Simulation summary

intermetallic V9Ti2Re (space group Cmmm) was studied in GGA-PBEsol, where its theoretical density equals 7.554 g/cm^3, its mean nearest-neighbor separation equals 2.552 Å, its unit cell dimension a equals 4.212 Å, its unit-cell parameter b equals 12.89 Å, its length of lattice vector c equals 5.993 Å and its average distance between Re and its 8 nearest neighbours equals 2.601 Å.
CaMgO2 (space group P4/nmm) was studied in DD-PBE0, where its theoretical direct gap E_g,dir equals 5.827 eV.
intermetallic AgCu2Al2 (space group P3m1) was studied in AM05, where its heat of formation equals -0.1 eV/atom.
Ta3Cr (space group P4/mmm) was studied in rSCAN (remark: doubtful: a missing or small moment may come from starting with too little spin, or none), where its electronic DOS in a window of about ±0.2 eV centered on the Fermi energy equals 1.260 states/eV per atom and its ⟨v_F⟩ equals 4.703 10⁵ m/s.
the ruthenium platinum oxide RuPtO4 (space group Cmmm) (-1.2% biaxial strain in the (001) plane) was studied in HSE06 (remark: doubtful: the run may have ended in a false, metastable or unconverged electronic or spin state), where its lowest zone-centre optic mode frequency (negative when imaginary) equals -1235 cm⁻¹.
When unstrained AgInTe2 (I-42d) is measured, the band gap is 1.0 eV (approximate). AgInTe2 (space group I-42m) (-1% biaxial strain in the (110) plane) was studied in evGW0@r2SCAN, where its theoretical bandgap equals 1.9 eV.
Within LDA, Ga2B2AsBi3 (space group C2) is found to have an electronic DOS in a window of about ±0.2 eV centered on the Fermi energy of 0.019 states/eV per atom.
the barium lanthanum ruthenium oxide Ba2LaRuO6 (space group R-3) (+1% uniaxial strain along [0001]) was studied in B1WC (remark: not the ground state), where its net spin moment equals 0.3 Bohr magnetons per atom.
Within LDA, the scandium platinum arsenide ScPtAs (space group F-43m) is found to have a heat of formation of -1.2 eV/atom.
Within PET-MAD-S 1.6 (machine-learned potential), the calcium indium lithium sulfide CaInLiS3 (space group C2/m) is found to have a mean atomic volume of 20 A^3/atom.
WNa3O3F3 (space group R3) (+2.4% uniaxial strain along [0001]) was studied in r²SCAN, where its ε_s equals 6.
the osmium thallium chloride OsTlCl6 (space group R-3m) was studied in HSE06, where its theoretical bandgap equals 2.2 eV.
Ti2CrN (space group R-3m) was studied in HSE06, where its net spin moment equals 1.1 Bohr magnetons per atom.
Mg2GeS4 (space group I-42m) was studied in r²SCAN, where its conduction-band effective mass equals 0.77 m0.
Within rSCAN, the aluminum indium arsenide AlIn2As3 (space group P6_322) is found to have a heat of formation of -0.1 eV/atom.
Within r²SCAN, Mg2HgO3 (space group P4/nmm) is found to have a heat of formation of -2.0 eV/atom.
Within r²SCAN, Mo3Nb3Ge2Si (space group P-62m) is found to have an electronic DOS in a window of about ±0.2 eV centered on the Fermi energy of 0.361 states/eV per atom.
intermetallic Hf3TiRh4Bi4 (space group P-43m) was studied in HSE06, where its mean atomic volume equals 21 A^3/atom.
D019 AlZr3 was studied in TASK, where its electronic DOS in a window of about ±0.2 eV centered on the Fermi energy equals 0.741 states/eV per atom.
Within r2SCAN+D3(BJ)-ATM, TiAl4GeO10 (space group Amm2) is found to have a conduction-band effective mass of 4.22 m0.
Within r2SCAN+SOC, intermetallic Mg2RhIn3 (space group R-3m) is found to have a heat of formation of -0.2 eV/atom.
the aluminum gallium telluride AlGaTe3 (space group Cc) (+1% biaxial strain in the (100) plane) was studied in HSE06, where its mean atomic volume equals 33 A^3/atom.
Within GGA-PBEsol, the hafnium zirconium tantalum silicide HfZrTa2Si2 (space group I4mm) is found to have a mean atomic volume of 18 A^3/atom.
Within HSE06, the lead zirconium tin oxide Pb3Zr2SnO9 (space group P3m1) (on the lattice of Pb3Zr2TiO9) is found to have a theoretical bandgap of 4.1 eV.
Within r²SCAN, the gallium aluminum nitride Ga3AlN4 (space group P3m1) (-1.2% biaxial strain in the (0001) plane) is found to have a total energy per atom referenced to zero strain of 4.910 meV/atom and a mean in-plane stress σ_∥ (positive = tensile) of -5.751 GPa.
Within WC, Ca2NiPd (space group Fm-3m) (on the lattice of Ca2PtPd) is found to have an electronic DOS in a window of about ±0.2 eV centered on the Fermi energy of 0.439 states/eV per atom.
AlB2P2As (space group Imm2) (+1% biaxial strain in the (100) plane) was studied in GGA-PBEsol, where its total energy per atom referenced to zero strain equals 2.720 meV/atom and its mean in-plane stress σ_∥ (positive = tensile) equals 2.928 GPa.
Measurements on NaBiW2O8 (alloy, I41/a) find a band gap of 3.47 eV (optical absorption). Within DD-r2SCANH+SOC, the sodium bismuth tungsten oxide NaBiW2O8 (space group I-4) is found to have a theoretical bandgap of 4.5 eV.
Within PET-OMAD-S (machine-learned potential), the magnesium indium aluminum oxide Mg2In3AlO8 (space group R-3m) is found to have a modulus of rigidity (Hill average) of 55.41 GPa, a Hill-averaged Young's modulus of 147.4 GPa, a second-order elastic constant C11 of 229.9 GPa, a second-order elastic constant C12 of 109.3 GPa, a second-order elastic constant C13 of 103.0 GPa and a second-order elastic constant C33 of 211.6 GPa.
Within LDA, intermetallic Ta2Ru3In (space group P4/mmm) (remark: doubtful: it includes the strain energy of another functional's geometry) is found to have a heat of formation of -0.3 eV/atom.
the calcium cadmium zinc sulfide CaCdZn2S4 (space group Amm2) (+1.5% uniaxial strain along [100], other dimensions held) was studied in r2SCANh, where its theoretical direct gap E_g,dir equals 2.745 eV.
Ti6Al2C (space group P4/mmm) was studied in HISS, where its electronic DOS in a window of about ±0.2 eV centered on the Fermi energy equals 0.563 states/eV per atom.